Calculated properties

Formula & Symmetry & Theory & Result & experimental value \\
\hline
B1 barium selenide & - & B3LYP & unit cell dimension a 6.734 Å & a = 6.59 Å (powder, X-ray diffraction) \\
ReB4 & P63/mmc & revPBE+D3 & K$_0$ 331 GPa & - \\
zircon-type LuPO4 & I41/amd & PBE0 & K$_0$ 154 GPa & bulk modulus 169.3 GPa (Hill average of elastic constants measured by Brillouin scattering) \\
chalcopyrite copper gallium diselenide & I-42d & HSEsol & Debye temperature (Θ$_D$) 289 K & Debye temperature 275 K (chalcopyrite) \\